Calculated properties

When rhombohedral ordered Hg0.5Zn0.5S0.5Se0.5 (space group R3m) is calculated with DFT (PBE) (remark: doubtful: the gap is so narrow that the bands may be inverted), the CBM effective mass is 0.03 m₀. When rhombohedral NiCaO2 (space group R-3m) is calculated with DFT (PBE), the net spin moment is 0.50 μ_B/atom. We ran PET-MAD-S 1.6 (machine-learned potential) on monoclinic ordered Hf0.5Zr0.5O2 (space group Pc) (-1% biaxial strain in the (001) plane) and found that its ΔE vs. the undeformed cell is 3.332 meV atom⁻¹ and its average of the two in-plane principal stresses (tension taken as positive) is -4.821 GPa. When orthorhombic Co5Ir (space group Amm2) (at 6 GPa) is calculated with DFT (PBEsol), the net spin moment is 1.32 μ_B/atom. We ran PET-OMAD-S (machine-learned potential) on tetragonal ordered W0.6Mo0.4 (space group I4/mmm) and found that its ΔHf is 0.00 eV atom⁻¹. We ran DFT (PBE) on ZrSiC2 (space group P3m1) (+2% biaxial strain in the (0001) plane) and found that its ΔE vs. the undeformed cell is 9.461 meV atom⁻¹ and its average of the two in-plane principal stresses (tension taken as positive) is 5.557 GPa. When hexagonal TiSrO3 (space group P6_3/mmc) is calculated with r²SCAN+SOC, the theoretical bandgap is 2.24 eV. In the lab, TiSrO3 (perovskite, Pm-3m) shows a band gap of 3.3 eV. When orthorhombic Ga7Fe2La3 (space group Cmmm) is calculated with DFT (PBE), the ΔHf is -0.43 eV atom⁻¹. When rhombohedral CuTi (space group R-3m) is calculated with DFT (PBEsol) (remark: without LO-TO splitting), the top zone-centre optical mode is 249 1/cm. When Si2SSe3 (space group C2) is calculated with DFT (PBE), the ΔHf is -0.47 eV atom⁻¹. We ran optB88-vdW on Pb3Sn2O7 (space group I4/mmm) and found that its mean atomic volume is 15.2 Å3/atom. We ran revPBE on PbSnHf2O6 (space group P4/mmm) (remark: doubtful) and found that its CBM effective mass is 0.27 m₀.